Computed values

Formula & Space group & System & Method & Remark & Result & experiment \\
\hline
SnMg$_{2}$SiP$_{4}$ & No. 82 & - & MACE-MPA-0 (machine-learned potential) & - & volume 23 Å³/atom & - \\
InGeS$_{3}$ & No. 12 & -3% biaxial strain in the (001) plane & LDA & - & volume 21 Å³/atom & - \\
SnLaN$_{2}$I & No. 11 & at 2 GPa & HSE & - & calculated smallest direct gap 2.515 eV & - \\
Mg$_{2}$Sr$_{3}$As$_{4}$ & No. 12 & - & PET-OMat-S (machine-learned potential) & - & volume 27 Å³/atom & - \\
ZnPtScMg & No. 216 & - & GGA-PBEsol & without LO-TO splitting & top optical phonon 274 cm-1 & - \\
MgSr$_{4}$Ba & No. 123 & - & MACE-MPA-0 (machine-learned potential) & - & highest zone-centre vibration of the computed cell 151.1 cm⁻¹ & - \\
r-BS & - & - & r²SCAN+rVV10 & - & density 2.604 g/cm³; mean distance to the nearest neighbour 1.823 Å; lattice constant a 3.048 Å; lattice constant c 20.38 Å; mean distance from the B site to its 4 nearest neighbours 1.885 Å & a = 3.059, c = 20.371 Å (rhombohedral r-BS, hexagonal setting, powder X-ray diffraction) \\
Pt$_{2}$IrNb$_{3}$ & No. 123 & - & PET-OMat-S (machine-learned potential) & - & volume 16 Å³/atom & - \\
PbBaF$_{6}$ & No. 166 & on the lattice of BaMoF6 & MACE-MPA-0 (machine-learned potential) & without LO-TO splitting & top optical phonon 502 cm-1 & - \\
In$_{2}$AuLa$_{3}$ & No. 123 & - & GGA-PBEsol & - & lowest optical phonon at the zone centre (negative if imaginary) 49.50 cm⁻¹ & - \\
B$_{2}$AsP & No. 115 & - & PET-OMAD-S (machine-learned potential) & without LO-TO splitting & top optical phonon 744 cm-1 & - \\
AuIrSr$_{2}$C & No. 123 & - & LDA & doubtful: it includes the strain energy of another functional's geometry & energy of formation -0.3 eV/atom & - \\
PdTiZr & No. 129 & +0.8% biaxial strain in the (001) plane & GGA-PBEsol & - & density of states within about 0.2 eV of the Fermi level 0.789 states/eV per atom; energy relative to the unstrained cell 0.421 meV/atom; mean in-plane stress, positive in tension 0.944 GPa & - \\
SnZnCdSe$_{4}$ & No. 82 & +2% biaxial strain in the (001) plane & PBEsol+D3(BJ) & - & energy relative to the unstrained cell 2.744 meV/atom; mean in-plane stress, positive in tension 0.853 GPa & - \\
MnW$_{3}$Hf$_{2}$ & No. 166 & - & GGA-PBEsol & - & elastic constant C33 332.6 GPa; elastic constant C44 80.75 GPa; Poisson's ratio (Hill average) 0.327; longitudinal speed of sound in a polycrystal 4.710 km/s; transverse speed of sound in a polycrystal 2.390 km/s; elastic Debye temperature 311.4 K & - \\
AlIn$_{4}$P$_{4}$Sb & No. 44 & +0.75% uniaxial strain along [010] & r²SCAN & without LO-TO splitting & top optical phonon 391 cm-1 & - \\
AlRhRuTa & No. 119 & - & PET-OMAD-S (machine-learned potential) & - & shear modulus (Hill average) 98.87 GPa; Young's modulus (Hill average) 259.6 GPa; elastic constant C11 335.0 GPa; elastic constant C12 168.4 GPa; elastic constant C13 189.7 GPa; elastic constant C33 315.0 GPa & - \\
AgSc$_{3}$Mg$_{2}$ & No. 123 & - & r²SCAN & - & volume 22 Å³/atom & - \\
ZnAg$_{2}$Cl$_{4}$ & No. 121 & - & GGA-PBEsol & - & static permittivity 7 & - \\
In$_{7}$As$_{2}$Sb$_{5}$ & No. 160 & - & MS2 & doubtful: it includes the strain energy of another functional's geometry & energy of formation -0.1 eV/atom & - \\
AgBa2Br5 & C2/c & - & r²SCAN+rVV10+SOC & - & calculated smallest direct gap 2.822 eV & - \\
CdNa$_{2}$GeSe$_{3}$S & No. 8 & - & GGA-PBEsol & - & mean electron mass 0.41 m_e & - \\
MgCu$_{2}$Sr$_{2}$O$_{2}$S$_{2}$ & No. 139 & - & OFR2 & - & volume 15 Å³/atom & - \\
Li3CoNi5Ge3 & Imm2 & - & GGA-PBEsol & - & density of states within about 0.4 eV of the Fermi level 0.571 states/eV per atom; shear modulus (Hill average) 40.11 GPa; Young's modulus (Hill average) 110.7 GPa; highest zone-centre vibration of the computed cell 487.1 cm⁻¹; energy of mixing from LiCo2Ge and LiNi2Ge in the Fm-3m structure 0.286 meV/atom; Poisson's ratio (Hill average) 0.380 & - \\